Formula	Symmetry	Case	Method	Remark	Result	observed
Mo	Im-3m	-	LDA	-	electronic DOS in a window of about ±0.2 eV centered on the Fermi energy 0.620 states/eV per atom; ⟨v$_F$⟩ 8.178 10⁵ m/s	-
WC-type tantalum mononitride	-	uniaxially strained by +1.6% along [1$\bar{1}$00]	MACE-MPA-0 (machine-learned potential)	-	lowest optical phonon frequency at Γ (imaginary shown as negative) 414.6 1/cm	-
PbSiGe2	P3m1	-	MACE-MPA-0 (machine-learned potential)	-	elastic stiffness constant C$_{44}$ 18.16 GPa	-
Cr$_2$BiAgO$_8$	I$\bar{4}$, No. 82	-	HSE06	-	calculated lowest direct bandgap 2.338 eV	-
Ti2O3	R-3m	at 3 GPa	PBE	-	(V − V$_0$)/V$_0$ -14.68 %	-
α-nickel monosulfide	-	-	r²SCAN	without LO-TO splitting	ω$_{max}$(Γ) 294 1/cm	NiS (R3m): highest zone-centre phonon = 370 cm⁻¹ (Raman)
MgZnSSe	P3m1	-1.2% biaxial strain in the (0001) plane	PBE	-	hole effective mass (harmonic mean over directions) 0.362 m0; elastic strain energy 1.831 meV atom⁻¹; avg. in-plane stress (+ = tension) -1.154 GPa	-
Ag$_3$LiCl$_2$Br$_2$	P4mm, No. 99	-	GFN1-xTB (tight binding)	-	volume per atom 22 Å3/atom	-
GaSnSbSe$_4$	-	2D sheet	PBE	-	average nearest-neighbour interatomic distance 2.792 Å; vertical distance between the top and bottom atoms 10.06 Å; lattice parameter a 4.002 Å; avg. NN distance at the Ga site (6 neighbors) 2.741 Å	-
rhombohedral bismuth iron aluminum oxide Bi2FeAlO6	R-3, #148	+2% biaxial strain in the (0001) plane	PBEsol	doubtful	hole effective mass (harmonic mean over directions) 2.342 m0	-
YScGaN3	Imm2	-	r²SCAN	doubtful: it includes the strain energy of another functional's geometry	E$_{form}$ -1.4 eV/atom	-
ordered ZnSe$_{0.5}$Te$_{0.5}$	P3m1, No. 156	pressure: 4 GPa	PBEsol	-	calculated band-gap energy 0.6 eV	ZnSe0.5Te0.5 (alloy, F-43m) at ambient pressure: band gap = 2.3 eV
BiCuSbCl	P3m1, No. 156	-	revPBE+D3	-	calculated band-gap energy 0.5 eV	-
In$_5$BN$_6$	Cm, No. 8	-	GFN1-xTB (tight binding)	-	volume per atom 15 Å3/atom	-
TiHfSi$_2$O$_8$	Pm, No. 6	-	PBE	-	volume per atom 10 Å3/atom	-
ilmenite-type ZnTiO3	R-3	+0.8% uniaxial strain along [11-20]	PET-MAD-S 1.6 (machine-learned potential)	-	volume per atom 10 Å3/atom	-
WPbSe$_4$	I4$_1$/a, No. 88	-	r2SCAN+rVV10	-	bulk elastic modulus 36 GPa	-
Co2GeSi	P21	+2.4% uniaxial strain along [001], other dimensions held	PET-MAD-S 1.6+D3(BJ) (machine-learned potential)	-	elastic strain energy 5.889 meV atom⁻¹; σ (uniaxial, tension positive) 6.725 GPa	-
GaSe (gallium(II) selenide)	-	2D sheet, -1.5% in-plane uniaxial strain perpendicular to the shortest lattice vector	PBE	-	ionization potential 5.8 eV	-
MoWSr$_2$O$_6$	Fm$\bar{3}$m, No. 225	-	PET-OMat-S (machine-learned potential)	without LO-TO splitting	ω$_{max}$(Γ) 771 1/cm	-
CrTiCSi	R3m, No. 160	-	LDA	doubtful: it includes the strain energy of another functional's geometry	E$_{form}$ -0.5 eV/atom	-
GaAl2B2N5	Cm	+2% uniaxial strain along [001]	PBEsol	doubtful	hole effective mass (harmonic mean over directions) 0.802 m0	-
RuPtNi2Ge4	#6	-	PET-OMat-S (machine-learned potential)	-	G$_H$ 60.42 GPa; polycrystalline Young's modulus (Hill) 159.7 GPa; Poisson's ratio from the Hill-averaged bulk and shear moduli 0.321; longitudinal wave velocity of the polycrystalline aggregate 4.817 km s⁻¹; polycrystalline shear wave velocity 2.471 km s⁻¹; Debye temperature from elastic wave velocities 335.9 K	-
Cd3S2Te	P3m1	-3% biaxial strain in the (0001) plane, other dimensions held	CHGNet 0.3.0 (machine-learned potential)	-	elastic strain energy 16.07 meV atom⁻¹; avg. in-plane stress (+ = tension) -3.059 GPa	-
wurtzite cadmium(II) sulfide	P6$_3$mc, No. 186	-	LDA	-	volume per atom 24 Å3/atom	volume = 25.12 Å³/atom (diffraction)
Li$_4$TiO$_4$ (lithium orthotitanate)	Cmcm, No. 63	+1% [001] uniaxial strain, lateral dimensions fixed	LDA	doubtful	hole effective mass (harmonic mean over directions) 1.998 m0	-
LaTaO4	P-4m2	-	PBE	doubtful	electron band mass 0.87 m0	-
CuAuHf$_4$	C2/m, No. 12	biaxially strained by -3% in the (001) plane	PBEsol+SOC	-	electronic DOS in a window of about ±0.2 eV centered on the Fermi energy 0.496 states/eV per atom	-
α-Si3N4	P31c	-0.8% biaxial strain in the (0001) plane	PBEsol	-	volume per atom 10 Å3/atom	unstrained Si3N4 (P31c): volume = 10.49 Å³/atom (diffraction)
T′-La-438	-	-	PBE	doubtful	electronic DOS in a window of about ±0.4 eV centered on the Fermi energy 0.240 states/eV per atom; spin polarisation of the electronic states near the Fermi level -36.32 %; largest atomic spin magnetic moment 0.605 μB	-
InTlSeTe	Ima2, No. 46	biaxially strained by -2% in the (010) plane	PBE	-	calculated band-gap energy 0.3 eV	-
AlCl2	Pnna	-	HSE06@PBE	-	calculated lowest direct bandgap 4.329 eV	-